Computed values

tetragonal MgF2, (001) biaxial strain, ε_∥ = -1% by GGA-PBEsol → unit cell dimension a 4.579 Å, lattice constant c 3.075 Å [measured: unstrained MgF2 (tP6, P42/mnm): a = 4.62 Å]
Al2Ga2N3P (No. 6) by SevenNet-l3i5 (machine-learned potential) → compression modulus 124 GPa
Li2SiF6 (No. 150) by HSE → computed bandgap 10.87 eV
Y2IrGa3 (P63/mmc), (10-10) surface, 14.1 Å film by r²SCAN → specific surface energy 1.18 J/m²
InNiSb (No. 216), (110) facet, t_film = 10.9 Å by SG4 (remark: doubtful: it includes the strain energy of another functional's geometry) → specific surface energy 0.81 J/m²
MgLaZn (P-62m), (10-10) surface, 19.1 Å film by r²SCAN → average DOS within approximately ±0.2 eV of the Fermi level 0.915 states/eV per atom
Sr2Ag2In (No. 127), (100) facet, t_film = 8.1 Å by GGA-PBEsol (remark: doubtful: this method may have relaxed the cell to another structure than the given one) → WF 2.59 eV
Ca4IrPt (No. 15), (001) facet, t_film = 10.5 Å by MS-PBEl → average DOS within approximately ±0.2 eV of the Fermi level 0.561 states/eV per atom
Ca2Pd (No. 157), Ni incorporated on the Pd sublattice (Ni_Pd) (site 2 of 2), 1 in every 9 substituted by GGA-PBEsol → average DOS within approximately ±0.4 eV of the Fermi level 0.474 states/eV per atom
LaGaSe2 (No. 5), neutral vacancy on the Ga sublattice (V_Ga), simulation box of 32 atoms by HSE → computed widest band gap in the vicinity of the Fermi level 0.266 eV, computed ε(lowest unoccupied) − ε(highest occupied) 0.000 eV
Pt9Zn2In (No. 123), neutral vacancy on the Pt sublattice (V_Pt) (site 2 of 4), 24-atom supercell, elemental reference states by GGA-PBEsol → formation energy E_f 1.48 eV
Sc3IrRhCu (No. 12) by SOGGA → computed bandgap 0.00 eV
9R-BaRuO3 (R-3m), Sr substituting for Ba (site 2 of 2), 1 in 6 by r²SCAN → average DOS within approximately ±0.4 eV of the Fermi level 0.588 states/eV per atom
Ni3Sb2As2 (No. 14), (010) facet, t_film = 9.5 Å by BEEF-vdW (remark: doubtful: it includes the strain energy of another functional's geometry) → specific surface energy 0.77 J/m²
monoclinic Cu2SiS3 by HSE → computed widest band gap in the vicinity of the Fermi level 2.518 eV, computed ε(lowest unoccupied) − ε(highest occupied) 2.518 eV [measured: band gap 2.56 eV (powder)]
LuPo (No. 225), (110) facet, t_film = 6.5 Å by r2SCAN+SOC (remark: doubtful: it includes the strain energy of another functional's geometry) → specific surface energy 0.53 J/m²